Simulation summary

Formula	Symmetry	expt.	Functional	Result
Cs2W3O9(TeO3)	P63	a = 7.328, c = 12.408 Å (296 K, diffraction)	AM05	a-axis lattice constant 7.349 Å; lattice parameter c 12.679 Å
monoclinic Al13Fe4	-	a = 15.495, b = 8.084, c = 12.491 Å (monoclinic, powder XRD, on the paper's own axes)	vdW-DF-cx	a-axis lattice constant 15.354 Å; unit cell dimension b 7.986 Å; lattice parameter c 12.369 Å; unit-cell angle β 107.68 °
cubic Laves phase Ir2La	-	a = 7.688 Å (C15 Cu2Mg type)	MS2	a-axis lattice constant 7.632 Å
ThCr2Si2-type As2LaPd2	-	-	HSE06+D3	a-axis lattice constant 4.240 Å; lattice parameter c 10.207 Å
olivine Co2O4Si	-	a = 10.296, b = 5.998, c = 4.781 Å (diffraction, on the paper's own axes)	r2SCAN+U	a-axis lattice constant 10.268 Å; unit cell dimension b 6.014 Å; lattice parameter c 4.798 Å
orthopyroxene-type GeMnO3	-	a = 5.477, b = 19.267, c = 9.248 Å (diffraction, on the paper's own axes)	r2SCAN	a-axis lattice constant 5.466 Å; unit cell dimension b 19.298 Å; lattice parameter c 9.253 Å
NiAs-type PbPt	-	a = 4.26, c = 5.47 Å (B8_1)	PBE	a-axis lattice constant 4.383 Å; lattice parameter c 5.557 Å
InTe	Fm-3m	a = 6.154 Å	rev-vdW-DF2	a-axis lattice constant 6.240 Å